DFT results

[r²SCAN+D3(BJ)] orthorhombic Ba₂OI₂ (Cmmm): theoretical bandgap = 3.09 eV
[DFT (LDA)] 6H-SiC (P6₃mc), ε_biax = +2% in the (0001) plane, all other strains zero: theoretical bandgap = 1.89 eV; vs expt.: unstrained SiC (6H, P63mc): band gap 3.0 eV (300 K)
[DFT (LDA)] trigonal Sn₅Si₇ (P3m1), ε_biax = +1.6% in the (101̄0) plane, all other strains zero: theoretical bandgap = 0.00 eV
[HSEsol] hexagonal ordered W₀.₅Mo₀.₅Se₂ (P6̄m2): theoretical bandgap = 1.27 eV; vs expt.: W0.5Mo0.5Se2 (monolayer, P63/mmc): optical gap 1.57 eV (monolayer, 300 K, photoluminescence)